Simulation summary

formula	symmetry	system	method	remark	result	experimental value
Hf2SnSiO8	No. 35	+0.75% biaxial strain in the (010) plane	mBJ	-	harmonic mean of the directional hole effective masses 2.381 m_e	-
cubic perovskite CsPbBr3	-	-	PBE	-	V/N 43 Å³ per atom	volume = 40.45 Å³/atom (diffraction)
Sb2SSeTe	No. 160	+1.5% biaxial strain in the (0001) plane, other dimensions held	rVV10	-	strain energy 4.288 meV/atom; average of the two in-plane principal stresses (tension taken as positive) 1.553 GPa	-
CaH12O6I2	No. 150	on the lattice of CaH12O6Br2	PBEsol	doubtful	harmonic mean of the directional hole effective masses 0.753 m_e	-